DFT results

| crystal | space group | experiment | functional | result |
|---|---|---|---|---|
| Cs2NaGdH4F2 | I4/mmm | - | an estimate of Ce³⁺'s light (PBEsol ΔSCF and a learned potential's force constants, scaled to measurement) | estimated photon energy of 5d → 4f emission from trivalent cerium 2.09 eV |
| NaAg3Ge2O6 | P1 | - | DFT-HSE06 | calculated band-gap energy 1.78 eV |
| MnTaN | P4/nmm | - | DFT-r2SCAN | net magnetic moment μ 0.00 μB/atom |
| K2Mn(SO4)F3 | Pbcn | density = 2.87 g/cm³ (single crystal, X-ray density) | r2SCAN+U | crystallographic density D_x 2.88 g cm⁻³; ΔE vs. competing phases -21 meV atom⁻¹ |
| TlYSe2 | Fd-3m | TlYSe2 (monoclinic): density = 6.34 g/cm³ (X-ray) | HSE06+D3 | calculated min. direct gap 2.07 eV; calculated SOC-corrected band gap 1.52 eV; crystallographic density D_x 6.80 g cm⁻³; ΔE vs. competing phases 44 meV atom⁻¹ |
| (100) Fe2O3 surface | C2/m | Fe2O3 (haematite, R-3c): mean surface energy = 1.357 J/m² (surface free energy in vacuo) | r2SCAN+U+rVV10 | surface energy per unit area 0.80 J m-2 |
| WMoO6 | Pmn2_1 | - | r2SCAN+U+rVV10 | enthalpy of formation -1.99 eV atom⁻¹ |
| Al2BiSb | R3m | - | r2SCAN+rVV10 | compression modulus 52 GPa |
| SbBr3 | R-3 | - | DFT-HSE06 | calculated min. direct gap 3.36 eV; calculated SOC-corrected band gap 3.19 eV |
| Os3IrSi4 | R3 | - | DFT-r2SCAN | volume 13.6 Å^3/atom |
| FeIrTa2O8 | Cmm2 | - | r2SCAN+U | enthalpy of formation -2.37 eV atom⁻¹ |
| Zn3Ga3O8 | R-3m | - | DFT-r2SCAN | net magnetic moment μ 0.07 μB/atom |
| ZrTi4N5 | R-3m | - | DFT-r2SCAN | net magnetic moment μ 0.00 μB/atom |
| ReO3-type UO3 | - | - | DD-r2SCANH with spin-orbit coupling | energy by which the lowest direct gap exceeds the band gap with the DD-r2SCANH functional 0.63 eV |
| BiVO3 | R3c | - | DFT-r2SCAN | enthalpy of formation -1.94 eV atom⁻¹ |
| HfTiO4 | Pca2_1 | HfTiO4 (columbite-type (alpha-PbO2), disordered cations, Pbcn): bulk modulus = 147 GPa (ceramic, 300 K, high-pressure x-ray diffraction) | DFT-r2SCAN | compression modulus 155 GPa |